Computed values

formula, space group, method, V/N [Å3/atom], lab value
BiAsO4, I41/a, HSE06, 13, volume = 12.58 Å³/atom (diffraction)